Calculated properties

## tetragonal Tc2PdAl2 [I4/mmm, #139]
DFT (PBE) results
density: 8.33 g/cm³
energy above competing phases: 22 meV/atom
cohesive energy: 5.46 eV/atom
states at Fermi level: 0.46 per eV per atom

## AlO(OH) [Pmn21]
optB86b-vdW results
volume: 7 Å³ per atom
expt.: volume 7.05 Å³/atom (diffraction)

## rhombohedral PtHfSe2S2 [R-3m, #166]
hybrid DFT (HSE06) results
theoretical least direct gap: 1.93 eV

## hexagonal LuCl3 [P63/mmc, #194]
hybrid DFT (HSE06) results
theoretical band gap: 4.9 eV

## monoclinic Na3BiO4 [P2/c, #13]
DFT (r2SCAN) results
volume: 13 Å³ per atom
expt.: volume 13.08 Å³/atom (diffraction)

## hexagonal CsYO2 [P63/mmc, #194]
hybrid DFT (HSE06) results
theoretical least direct gap: 4.50 eV
density: 5.74 g/cm³
energy above competing phases: -25 meV/atom

## monoclinic CuTi2Se4 [C2/m, #12]
r²SCAN+rVV10 results
density: 5.87 g/cm³
energy above competing phases: 33 meV/atom
cohesive energy: 4.62 eV/atom
states at Fermi level: 0.53 per eV per atom

## orthorhombic CsH2AsO4 [Fdd2, #43]
DFT (r2SCAN) results
net magnetic moment: 0.0 μB per atom

## hexagonal BaCd5 [P6/mmm, #191], wavelength: 250, thickness: 10
DFT (PBEsol) results
yellowness b*: 1
chroma C*: 2
share of sunlight that a flat surface absorbs: 31 %
transmittance of daylight through a film 10 nm thick: 19 %
width of the hyperbolic range of photon energy: 0.00 eV
contrast of the reflectance between polarisations at 250 nm: 3 points

## ScCl3 [Immm]
DFT (r2SCAN) results
volume: 26 Å³ per atom
expt.: ScCl3 (R-3): volume 26.11 Å³/atom (293 K, diffraction)

## orthorhombic Pb2ScF7 [Immm, #71]
DFT (r2SCAN) results
static dielectric constant: 50

## hexagonal LiNbTe2 [P63/mmc, #194]
r²SCAN, quasi-harmonic to first order results
mean linear thermal expansion at 300 K by r2SCAN: 16.2 10⁻⁶/K
mean linear thermal expansion from 300 to 1000 K by r2SCAN: 17.1 10⁻⁶/K
mean Grüneisen parameter at 300 K by r2SCAN: 1.46